Simulation summary

| compound | symmetry | case | measured | theory | remark | result |
|---|---|---|---|---|---|---|
| SrAgIn2 | R3m | - | - | PBEsol | - | intrinsic resistivity at 300 K 29.2 μΩ cm |
| titanium tin platinum selenide TiSnPtSe$_6$ | Cm | - | - | HSE06+D3(BJ) | - | theoretical band gap 0.79 eV |
| VW2N3 | Cm | - | - | PET-MAD-S 1.6 (machine-learned potential) | without LO-TO splitting | ω$_{max}$(Γ) 588 cm^-1 |
| ordered Cd$_{0.25}$Hg$_{0.5}$Zn$_{0.25}$Te | P$\bar{4}$m2 | -2% biaxial strain in the (110) plane | - | evGW0@r2SCAN | - | theoretical band gap 0.75 eV |
| strontium vanadium palladium sulfide SrV$_2$PdS$_8$ | P$\bar{3}$ | - | - | r2SCAN+D3(BJ) | - | theoretical smallest direct gap 0.767 eV |
| r-BN | - | at 1 GPa | BN (cubic, F-43m): hole mobility = 500 cm²/(V s) (5e+18 carriers per cm³, Hall mobility, p-type); BN (cubic, F-43m) at ambient pressure: electron mobility = 200 cm²/(V s) (300 K), hole mobility = 500 cm²/(V s) (300 K); BN (zincblende, F-43m): electron mobility = 200 cm²/(V s) (n-type, highest achieved, donor density 6e16 cm-3) | PBEsol on HSE06 bands + SOC | - | μ$_n$ (directional avg., T = 300 K) 273.8 cm2/V·s; basal-plane electron mobility at room temperature 321.8 cm2/V·s; electron mobility along the c axis at room temperature 177.7 cm2/V·s; directionally averaged hole mobility at room temperature 140.2 cm2/V·s; hole mobility in the ab plane at room temperature 194.7 cm2/V·s; hole mobility parallel to c at room temperature 31.32 cm2/V·s |
| 2H-TaS$_2$ | - | -1.5% biaxial strain in the (0001) plane | unstrained TaS2 (2H, P63/mmc): highest zone-centre phonon = 400 cm⁻¹ (Raman spectroscopy) | rev-vdW-DF2 | without LO-TO splitting | ω$_{max}$(Γ) 403 cm^-1 |
| Mg-Zn-Sn compound Mg$_3$Zn$_2$Sn | P4/mmm | - | - | r2SCAN | - | crystallographic density D$_x$ 4.579 g cm⁻³; average nearest-neighbor distance 2.890 angstrom |